Computed values

tetragonal lead titanate, +2% biaxial strain in the (001) plane, other dimensions held / r2SCAN meta-GGA / calculated minimum direct energy gap 3.069 eV
actinium chloride (space group No. 176) / HSE06 hybrid DFT / calculated minimum direct energy gap 6.409 eV
NaNS2 (space group Imm2) / HSE06@PBE / calculated minimum direct energy gap 1.815 eV
ordered Sn0.25Ge0.75O2 (space group No. 5), on the lattice of SnSi3O8 / DFT (PBE) / calculated minimum direct energy gap 2.562 eV
ordered Cd0.25Zn0.75O (space group No. 8), +2.4% biaxial strain in the (001) plane / PBE0@PBE / calculated minimum direct energy gap 2.602 eV; vs observed: Cd0.25Zn0.75O (alloy, P63mc): band gap = 2.46 eV (film, near-band-edge luminescence)
ScGaO3 (space group No. 8) / HSE06 hybrid DFT / calculated minimum direct energy gap 4.703 eV
Sc2InGaO6 (space group No. 164) / r2SCAN meta-GGA / calculated minimum direct energy gap 2.513 eV
Mg2SnSiN4 (space group No. 82), +1.5% biaxial strain in the (001) plane / HSE06@PBE / calculated minimum direct energy gap 3.642 eV
CaZnAsI (space group No. 25) / HSE06@PBE / calculated minimum direct energy gap 2.330 eV
ordered Ga0.5Al0.5Sb (space group No. 6), -1.6% uniaxial strain along [010] / HSE06@PBE / calculated minimum direct energy gap 1.139 eV
cadmoindite (cadmium indium sulfide) / r2SCAN meta-GGA / calculated minimum direct energy gap 1.888 eV; vs observed: smallest direct gap = 2.5 eV (300 K, reflectivity)
FeSeS (space group No. 31), +2.4% biaxial strain in the (100) plane, other dimensions held / HSE06 hybrid DFT / calculated minimum direct energy gap 2.011 eV
lanthanum tantalate (space group No. 115), on the lattice of YTaO4 / DFT (PBE) / calculated minimum direct energy gap 1.986 eV
YScAlN3 (space group No. 156) / DFT (PBEsol) / calculated minimum direct energy gap 1.394 eV
SnPbHf2O6 (space group No. 38) / r2SCAN meta-GGA / calculated minimum direct energy gap 2.834 eV
2H-copper aluminum oxide (space group No. 194), +2% biaxial strain in the (0001) plane, other dimensions held / DFT (PBEsol) / calculated minimum direct energy gap 2.516 eV
cadmium metastannate (space group No. 155), +3% biaxial strain in the (11-20) plane, other dimensions held / DFT (PBEsol) (remark: doubtful: the gap is so narrow that the bands may be crossed or inverted) / calculated minimum direct energy gap 0.245 eV; vs observed: unstrained CdSnO3 (Pnma): band gap = 3.0 eV (powder)
lutetium tantalate (space group No. 115) / GW (G0W0 from PBE) (remark: doubtful) / calculated minimum direct energy gap 2.584 eV
WMoS3Se (space group P3m1), at 2 GPa / GLLB-SC / calculated minimum direct energy gap 1.946 eV
Pb2OFCl (space group Cmme), +0.8% biaxial strain in the (001) plane / DFT (PBE) / calculated minimum direct energy gap 2.802 eV
HfZrGe2O8 (space group No. 82), +1% uniaxial strain along [110] / HSE06@PBE / calculated minimum direct energy gap 5.960 eV
Ga2AlN3 (space group No. 71) / HSE06@PBE / calculated minimum direct energy gap 2.623 eV; vs observed: Ga2AlN3 (alloy, P63mc): band gap = 4.09 eV (film, photoluminescence peak)
Ge2ZrTiO6 (space group P4mm) / HSE06 hybrid DFT / calculated minimum direct energy gap 3.611 eV
Sb2SeTe2, two-dimensional (2D) nanosheet, -3% biaxial strain in its plane / PBE+D3 / calculated minimum direct energy gap 0.939 eV